With PBEsol, we obtain for Pd₃Ag₃Sn₂ (Pmm2, orthorhombic) a V/N of 16.7 Å³/atom.
Calculations on WVSe4 (P-6m2) with LDA yield a density of states within about 0.2 eV of the Fermi energy of 0.397 states/eV per atom, an electron spin polarization in an energy window around EF of -16.95 % and a largest single-site spin moment (m_max) of 0.635 μ_B.
With PBE, we obtain for Hg₃BN₃ (P4/mmm, tetragonal) a computed VBM–CBM gap of 0.00 eV.
Experiment gives CdO (Fm-3m) a volume of 12.95 Å³/atom (diffraction). Calculations on CdO (Fm3̄m, cubic) with PET-OMat-S (machine-learned potential) yield a V/N of 13.7 Å³/atom.
Calculations on Zn₂Sc₂S₅ (P3̄m1, trigonal) with PET-OMat-S+D3(BJ) (machine-learned potential) yield a frequency of the lowest Γ-point optical mode (negative values denote imaginary frequencies) of -56.18 1/cm.
With PET-OMat-S (machine-learned potential), we obtain for InAl₂Sb₂As (P3m1, trigonal) (at 6 GPa) a V/N of 27.2 Å³/atom.
With PBE+D4, we obtain for K6S2HCl (C2) an electron effective mass m* of 0.69 mₑ.
As measured, VC (Fm-3m) has a volume of 9.14 Å³/atom (diffraction). Calculations on rock-salt VC with GFN1-xTB (tight binding) yield a V/N of 8.8 Å³/atom.
Calculations on Hf2Ti3NbN6 (C2/m) with r2SCAN yield a density of states within about 0.4 eV of the Fermi energy of 0.405 states/eV per atom.
Calculations on LaMn₂Ge₂ (I4/mmm, tetragonal) (-3% biaxial strain in the (001) plane) with MACE-MPA-0 (machine-learned potential) yield a V/N of 18.2 Å³/atom.
With PBE, we obtain for CdMnSeTe (R3m, rhombohedral) (remark: not the ground state) a largest single-site spin moment (m_max) of 4.524 μ_B.
Calculations on NaSr₂OsS₆ (Fm3̄m, cubic) with MACE-MPA-0 (machine-learned potential) yield a V/N of 23.9 Å³/atom.
Calculations on fcc PdH (+0.8% biaxial strain in the (001) plane) with MACE-MPA-0 (machine-learned potential) yield a strain energy of 0.195 meV per atom and a mean in-plane stress σ∥ (positive = tensile) of 0.422 GPa.
With SevenNet-0 (machine-learned potential), we obtain for HfTi₆N₇ (C2/m, monoclinic) (-1.6% uniaxial strain along [001]) a V/N of 9.9 Å³/atom.
Calculations on SnAl₄ (I4/mmm, tetragonal) with vdW-DF-cx (remark: doubtful) yield a density of states within about 0.2 eV of the Fermi energy of 0.392 states/eV per atom.
Calculations on LaLi₂Al₃ (P6/mmm, hexagonal) with PBEsol yield a density of states within about 0.2 eV of the Fermi energy of 0.394 states/eV per atom.